DFT results

At the DFT (r2SCAN) level, Na6CrFeSi2C2O14 (Pm) (remark: not the ground state) shows a largest atomic spin magnetic moment of 4.011 Bohr magnetons.
According to TASK, Mn$_3$WO$_6$ (R-3) (uniaxial strain ∥ [11-20]: -1%) (remark: not the ground state) has a largest atomic spin magnetic moment of 4.594 Bohr magnetons. In the lab, unstrained Mn3WO6 (Ni3TeO6-type, R3) shows an ordered moment of 4.4 μB (for Mn, 5 K, neutron powder diffraction).
At the HSE12s level, chromium diarsenide (CrAs$_2$) (Pnnm) (↑↓↑↓ spin order) shows a largest atomic spin magnetic moment of 3.198 Bohr magnetons.
According to DFT (r2SCAN), SrRuFeO$_6$ (P-31c) has a largest atomic spin magnetic moment of 2.494 Bohr magnetons.
At the hybrid DFT (HSE06) level, UCu$_2$Si$_2$ (I4/mmm) shows a largest atomic spin magnetic moment of 2.372 Bohr magnetons. In experiments on it, the ordered moment is 2 μB (for U, neutron powder diffraction).
According to HSE03, RuTi2O6 (P312) has a largest atomic spin magnetic moment of 1.440 Bohr magnetons.
At the N12 level, SrFe$_2$O$_6$ (P6$_3$/mcm) (using the SrRu$_2$O$_6$ cell parameters) shows a largest atomic spin magnetic moment of 2.064 Bohr magnetons.
At the hybrid DFT (HSE06) level, NaLi$_2$MoO$_4$ (I-4) shows a largest atomic spin magnetic moment of 0.733 Bohr magnetons and a median energy of optical transitions of 8.952 eV.
At the DFT (r2SCAN) level, LiFeF$_6$ (R-3) shows a largest atomic spin magnetic moment of 2.533 Bohr magnetons.
At the DFT (r2SCAN) level, MgZnV2O6 (Amm2) (spins parallel) shows a largest atomic spin magnetic moment of 1.036 Bohr magnetons.
At the mBEEF level, ScInGaTiO$_6$ (R3) (using the ScInGaCrO$_6$ cell parameters) shows a largest atomic spin magnetic moment of 0.888 Bohr magnetons.
According to hybrid DFT (HSE06), MgMnF$_6$ (Fm-3m) (90° spiral magnetic order) has a largest atomic spin magnetic moment of 2.821 Bohr magnetons.
According to DFT (PBEsol), cubic SrVO$_3$ (uniaxial strain ∥ [110]: +0.5%) (remark: doubtful) has a largest atomic spin magnetic moment of 0.255 Bohr magnetons.
According to DFT (r2SCAN), MnSO4 (Cmcm) (-1.2% biaxial strain in the (001) plane) has a largest atomic spin magnetic moment of 4.202 Bohr magnetons, a strain energy of 1.492 meV/atom and an average of the two in-plane principal stresses (tension taken as positive) of -1.664 GPa. Measurements on unstrained MnSO4 (Cmcm) find an ordered moment of 4.8 μB (for Mn, 4.2 K, neutron powder diffraction).
At the r2SCAN+rVV10 level, lanthanum ferrite (LaFeO$_3$) (P4mm) shows a largest atomic spin magnetic moment of 3.912 Bohr magnetons and a median energy of optical transitions of 5.624 eV. In the lab, LaFeO3 (Pnma) shows an ordered moment of 4 μB (for Fe, 290 K, neutron powder diffraction).
At the hybrid DFT (HSE06) level, FeAgO4 (I-4) (-0.8% biaxial strain in the (100) plane) shows a largest atomic spin magnetic moment of 1.453 Bohr magnetons.
According to DFT (PBEsol), PuO2 (I41/amd) has a largest atomic spin magnetic moment of 4.204 Bohr magnetons.
According to hybrid DFT (HSE06), EuZnSbF (P4/nmm) (+0.75% shear strain between [001] and [100]) has a largest atomic spin magnetic moment of 6.719 Bohr magnetons.
According to DFT (r2SCAN), AlB2-type MnB2 (P6/mmm) (+3.38% shear strain between [1-100] and [0001]) (remark: doubtful: the result may have an error that comes from the set-up or the analysis) has a largest atomic spin magnetic moment of 2.977 Bohr magnetons. Experimentally, unstrained MnB2 (P6/mmm) has an ordered moment of 2.6 μB (for Mn, 77 K).
According to LDA+U, BaSrCo4O8 (P-3) (+3% uniaxial strain along [0001]) has a largest atomic spin magnetic moment of 2.526 Bohr magnetons.
According to sX-LDA, HfZrMoTiO$_8$ (P222) (uniaxial strain ∥ [010]: +0.8%) has a largest atomic spin magnetic moment of 1.777 Bohr magnetons.
According to vdW-DF2, C$_{30}$H$_{15}$IN$_9$ (P1) (1 GPa) (remark: doubtful: the cell isn't fully relaxed) has a largest atomic spin magnetic moment of 0.062 Bohr magnetons.
At the hybrid DFT (HSE06) level, Cd2V3O8 (C2/m) shows a largest atomic spin magnetic moment of 1.004 Bohr magnetons.
At the HSE12 level, a sheet of PuBr3 shows a largest atomic spin magnetic moment of 4.989 Bohr magnetons.
At the DFT (r2SCAN) level, K2H4CoS2O10 (P-1) shows a largest atomic spin magnetic moment of 2.725 Bohr magnetons.
At the DFT (r2SCAN) level, a sheet of CoCrS2Br2 (+2% uniaxial strain along a shortest lattice vector) shows a largest atomic spin magnetic moment of 3.002 Bohr magnetons.
At the DFT (LDA) level, RuAgF$_6$ (P-31c) shows a largest atomic spin magnetic moment of 2.020 Bohr magnetons.
At the DFT (r2SCAN) level, CsNiO$_2$ (Cmcm) (AFM, alternating (010) planes) shows a largest atomic spin magnetic moment of 0.632 Bohr magnetons and a total energy relative to the FM-initialised calculation of 0.01 meV per Ni atom.
At the r2SCAN+SOC level, CaCrF6 (R-3) shows a largest atomic spin magnetic moment of 2.004 Bohr magnetons and a magnitude of the largest atomic orbital magnetic moment of 0.137 Bohr magnetons.
At the DFT (r2SCAN) level, α-TeVO$_4$ (under biaxial strain of +1.5% in the (100) plane) shows a largest atomic spin magnetic moment of 1.042 Bohr magnetons, a strain energy of 3.027 meV/atom and an average of the two in-plane principal stresses (tension taken as positive) of 2.818 GPa.
At the HSE06+D3(BJ) level, C20H12N4NiS8 (P-1) (at 4 GPa) (remark: doubtful: the run may have ended in a false, metastable or unconverged electronic or spin state) shows a largest atomic spin magnetic moment of 0.132 Bohr magnetons.
At the HSEsol level, CsRbOsCl$_4$Br$_2$ (I-4m2) shows a largest atomic spin magnetic moment of 1.539 Bohr magnetons.